When LiY<sub>2</sub>AuO<sub>2</sub>Te<sub>2</sub> (P-4m2, tetragonal) (+0.8% uniaxial strain along [100]) is calculated with r2SCAN, the atomic volume is 19.9 A^3/atom. When LiAgGa<sub>2</sub>S<sub>4</sub> (I-42m, tetragonal) (+2.4% biaxial strain in the (001) plane) is calculated with WC, the atomic volume is 20.9 A^3/atom. We ran HSE06 on Na<sub>2</sub>KPdCl<sub>5</sub>F (Cm, monoclinic) and found that its calculated band gap is 0.00 eV. We ran LDA on CaO (calcia) (P6<sub>3</sub>/mmc, hexagonal) (remark: without LO-TO splitting) and found that its maximum zone-center phonon frequency (no LO-TO splitting) is 399 cm^-1. When CaO (Fm-3m) is measured, the highest zone-centre phonon is 311 cm⁻¹. We ran LDA on SrPb2O2Cl2 (C2/m) and found that its calculated band gap is 2.29 eV. When antiperovskite Ca<sub>3</sub>NBi (at 2 GPa) is calculated with r2SCAN+rVV10, the calculated minimum direct band gap is 0.650 eV. When GaAl<sub>3</sub>P<sub>3</sub>Sb (Cm, monoclinic) is calculated with MS-B86bl, the calculated band gap is 0.52 eV. When LaY<sub>4</sub>Si<sub>2</sub>O<sub>12</sub> (C2/m, monoclinic) is calculated with HSE06, the density of electronic states g(E) within roughly 0.4 eV on either side of the Fermi level is 0.393 states/eV per atom. When AgCd<sub>2</sub>AlS<sub>4</sub> (I-42m, tetragonal) is calculated with HSE06, the CBM effective mass is 0.21 m0. When CdGa<sub>4</sub>As<sub>4</sub>S (R3m, rhombohedral) is calculated with PBEsol, the ΔH<sub>f</sub> is -0.38 eV atom⁻¹. We ran PET-OMAD-S (machine-learned potential) on chalcopyrite silver gallium ditelluride and found that its atomic volume is 30.0 A^3/atom. In experiments on it, the volume is 29.51 Å³/atom (diffraction). We ran PBEsol on SnSi5 (Imm2) and found that its compression modulus is 82 GPa. We ran HSE06 on HgS (mercuric sulfide) (P6<sub>3</sub>mc, hexagonal) (on the lattice of HgSe) and found that its calculated band gap is 0.29 eV. As measured, unstrained HgS (phase not stated) has a band gap of 2.0 eV (pigment vermilion). When Cs<sub>2</sub>TeO<sub>4</sub> (caesium tellurate) (I4/mmm, tetragonal) is calculated with HSE06, the calculated minimum direct band gap is 3.432 eV. When ZrFe<sub>5</sub>O<sub>3</sub> (P31m, trigonal) is calculated with SevenNet-0 (machine-learned potential), the c<sub>11</sub> is 106.9 GPa, the c<sub>12</sub> is 160.3 GPa, the c<sub>13</sub> is 118.3 GPa, the c<sub>33</sub> is 291.9 GPa and the c<sub>44</sub> is 29.57 GPa. When Ag<sub>7</sub>Sn (Fm-3m, cubic) (+1% biaxial strain in the (111) plane) is calculated with SevenNet-0 (machine-learned potential), the E(ε) − E(0) is 0.919 meV/atom and the avg. in-plane stress (+ = tension) is 0.773 GPa.